Simulation summary

LDA predicts that iridarsenite (IrAs2) (space group P21/c) has a hole effective mass (harmonic mean over directions) of 0.503 mₑ.

PBEsol gives body-centered cubic Nb a mean density of states in a window of roughly ±0.2 eV centred on EF of 1.503 states/eV per atom and an average vF of 5.655 10⁵ m/s.

PET-OMAD-S (machine-learned potential) gives Ti3Nb3Al2C4 (space group P3m1) an elastic modulus C44 of 131.1 GPa.

PBEsol+D3(BJ) gives CdI2 (space group P4_2/nmc) a hole effective mass (harmonic mean over directions) of 0.524 mₑ.

PBEsol gives CaMg14Nb (space group P-6m2) (+0.8% biaxial strain in the (0001) plane) an out-of-plane strain normal to (0001) of -0.306 %.

In the lab, unstrained La (Fm-3m) shows a volume of 37.13 Å³/atom (diffraction). LDA gives hexagonal close-packed La (-1.6% biaxial strain in the (0001) plane) a volume per atom of 32 Å³/atom.

revPBE gives ordered LiCl0.75Br0.25 (space group Cmmm) (-2% uniaxial strain along [100]) an elastic strain energy of 1.107 meV atom⁻¹ and a σ (uniaxial, tension positive) of -0.902 GPa.

PBE gives ScBiTi2O6 (space group R3) a mean density of states in a window of roughly ±0.2 eV centred on EF of 0.430 states/eV per atom, a spin polarisation near the Fermi level of 93.39 % and a max. atomic spin moment ms of 0.857 μB.